Calculated properties

InSb3SeTe5 (space group Cm, #8) was studied in PBE+D3(BJ), where its volume equals 30.1 Å³ per atom. Ta3Nb5N8 (space group Pm) was studied in PET-OMAD-S (machine-learned potential), where its volume equals 10.4 Å³ per atom. Within MACE-MPA-0 (machine-learned potential), TiSiO4 (space group P2, #3) (-3% biaxial strain in the (100) plane) is found to have a volume of 15.3 Å³ per atom. Cd2Zn6S6TeSe (space group Pm) (+1% biaxial strain in the (100) plane) was studied in Stillinger-Weber (force field), where its volume equals 22.8 Å³ per atom. Within SevenNet-0 (machine-learned potential), Pb2SSe (space group Pmm2, #25) is found to have a volume of 28.7 Å³ per atom. Within DFT (PBE), Ru2CoPdSi8 (space group P4mm, #99) is found to have a volume of 14.8 Å³ per atom. tetragonal Ruddlesden-Popper Sr3Hf2O7 (space group I4/mmm) (-2% uniaxial strain along [110]) was studied in DFT (PBEsol), where its volume equals 14.3 Å³ per atom. Within PET-OMat-S+D3(BJ) (machine-learned potential), β-Ge3N4 (+2.4% uniaxial strain along [0001]) is found to have a volume of 12.7 Å³ per atom. Within DFT (PBE), Sc4AlN5 (space group I4/mmm, #139) (at 5 GPa) is found to have a volume of 10.7 Å³ per atom. GeSn3O4 (space group Cm, #8) (at 2 GPa) was studied in r²SCAN+rVV10, where its volume equals 15.9 Å³ per atom. Within DFT-LDA, Pb2Ga2S5 (space group P-3m1, #164) is found to have a volume of 20.5 Å³ per atom. LaB12Si (space group P4/mmm) was studied in MACE-MPA-0 (machine-learned potential), where its volume equals 10.3 Å³ per atom. ScTaO4 (space group P-4m2) (at 10 GPa) was studied in DFT-LDA, where its volume equals 9.6 Å³ per atom. Within DFT-LDA, Ta3VO10 (space group Pm, #6) (at 6 GPa) is found to have a volume of 12.2 Å³ per atom. ZrTi3N4 (space group Cmmm, #65) (+1.6% biaxial strain in the (001) plane) was studied in GFN1-xTB (tight binding), where its volume equals 9.5 Å³ per atom. Al8P2As3Sb3 (space group P3m1, #156) was studied in DFT (PBE), where its volume equals 25.2 Å³ per atom. TaNbAsP (space group Imm2, #44) (at 5 GPa) was studied in DFT (PBE), where its volume equals 16.4 Å³ per atom. Co3Ni2Si10 (space group C2/m, #12) (-1% uniaxial strain along [100]) was studied in GFN1-xTB (tight binding), where its volume equals 14.0 Å³ per atom. hcp Y (space group P63/mmc, #194) was studied in PET-MAD-S 1.6 (machine-learned potential), where its volume equals 33.6 Å³ per atom. When it is measured, the volume is 33.79 Å³/atom (diffraction). Ga2Al2As3Sb (space group Pm, #6) was studied in DFT (PBEsol), where its volume equals 24.2 Å³ per atom. Within DFT (PBEsol), Mg5CdO6 (space group C2/m, #12) (+1.5% biaxial strain in the (001) plane) is found to have a volume of 10.2 Å³ per atom. In2SeS (space group P-6m2) (at 1 GPa) was studied in PBE+D3(BJ), where its volume equals 26.9 Å³ per atom. SbGaS2Te (space group Imm2, #44) was studied in r2SCAN meta-GGA, where its volume equals 31.0 Å³ per atom. Within DFT (PBEsol), FeCoPt (space group Imm2, #44) is found to have a volume of 12.4 Å³ per atom.